1. NTa, (11-20) thin film, about 10 Å thick: SCAN calculated electronic band gap 0.00 eV
2. Sn2CSi (P3m1), (11-20) surface, 3.9 Å film: PBE calculated electronic band gap 0.40 eV
3. FeB-type TiSi (Pnma), (100) surface, 9.8 Å film: LDA (VWN) calculated electronic band gap 0.00 eV; vs observed: bulk TiSi (Pnma): band gap = 0 eV (metallic, no gap)
4. ordered MgI1.25Br0.75 (Cm, no. 8), atomically thin sheet, 1 layer: HSE06@PBE calculated electronic band gap 4.72 eV
5. Mo3N4V (P63/mmc, no. 194): r2SCAN calculated electronic band gap 0.00 eV
6. Bi3La4Pt4Sb (P-43m, no. 215): PBEsol0 calculated electronic band gap 0.63 eV
7. SSe3SnTi (Pm, no. 6): r²SCAN+SOC calculated electronic band gap 0.00 eV
8. TaW2(10-10) (P-3m1, no. 164), 3.9 Å film: PBE calculated electronic band gap 0.00 eV
9. ordered In0.5Ga0.5N, (11-20) thin film, about 8 Å thick (on the ordered crystal's own axes), with Al for the outermost In: PBEsol calculated electronic band gap 1.02 eV
10. K3O8Ta (I-42m, no. 121): mBJ calculated electronic band gap 5.49 eV
11. ordered In0.5Al0.5As0.5Sb0.5(11-20) (R3m, no. 160), 8.7 Å film: PBEsol calculated electronic band gap 0.90 eV
12. 3R-S2W (R3m, no. 160), atomically thin sheet, 1 layer: HSE06@PBE calculated electronic band gap 2.45 eV; vs observed: S2W (R3m): optical gap = 2.12 eV (nanostructure, 1 layer, 12 K, reflection contrast)
13. Al5PAs3Sb (R3m): LDA calculated electronic band gap 0.46 eV
14. N-melilite (N4O3Si3Y2): PBEsol calculated electronic band gap 2.72 eV
15. altaite (PbTe): LDA calculated electronic band gap 0.69 eV; vs observed: band gap = 0.31 eV (direct)
16. C (Fd-3m, no. 227): HSE06@PBE calculated electronic band gap 5.28 eV; vs observed: band gap = 5.5 eV (diamond, 300 K)
17. monoclinic ZrO2 (P21/c): r2SCAN calculated electronic band gap 4.15 eV; vs observed: band gap = 5.5 eV
18. TlGaSeTe (P-3m1): r²SCAN+rVV10 calculated electronic band gap 0.00 eV
19. BeCdSn2P4 (I-4), (100) surface, 8.5 Å film: HSE06@PBE calculated electronic band gap 1.42 eV
20. GeSi4Sn (Imm2, no. 44): HSE06@PBE calculated electronic band gap 0.71 eV
21. HfZrO4 (Pmmn), (100) surface, 7.1 Å film: PBE calculated electronic band gap 3.51 eV
22. Si2Sr(001) (P4132, no. 213), 4.9 Å film: AM05 calculated electronic band gap 0.00 eV; vs observed: bulk Si2Sr (Si2Sr type, P4332): band gap = 0.04 eV (thermal gap from carrier density at 180-300 K, Hall carrier density)
23. HfO4Si(110) (I41/amd, no. 141), 7.0 Å film: HSE06@PBE calculated electronic band gap 5.99 eV; vs observed: bulk HfO4Si (amorphous): band gap = 6.0 eV
24. anti-CdI2-type CTa2: r2SCAN calculated electronic band gap 0.00 eV; vs observed: band gap = 0 eV (a metal, no gap)